CaPbHf2O6 (space group P4/mmm) / DFT (PBEsol) / formation energy: -2.9 eV per atom
CdMn2SnO6 (space group P-3m1) / DFT (PBEsol) / formation energy: -1.5 eV per atom
Sr2MgB2Se6 (space group C2/m) / DFT (PBEsol) / formation energy: -0.9 eV per atom
HfO2 (space group C2/m) / SevenNet-0+D3(BJ) (machine-learned potential) / formation energy: -3.6 eV per atom; vs experiment: HfO2 (phase not stated): formation enthalpy -271.5 kcal/mol (298 K)
FeCoNi2 (space group F-43m) / DFT (PBE) (remark: doubtful: it includes the strain energy of another functional's geometry) / formation energy: 0.0 eV per atom
GaB2Al3P6 (space group P31m) / PBEsol+D3(BJ) (remark: doubtful: it includes the strain energy of another functional's geometry) / formation energy: -0.3 eV per atom
LaFeO3 (space group Imma) / DFT (PBEsol) / formation energy: -2.5 eV per atom; vs experiment: LaFeO3 (Pnma): formation enthalpy -1351 kJ/mol (compiled experimental thermochemistry)
Sr4Bi2O (space group I4/mmm) / DFT (PBE) / formation energy: -1.5 eV per atom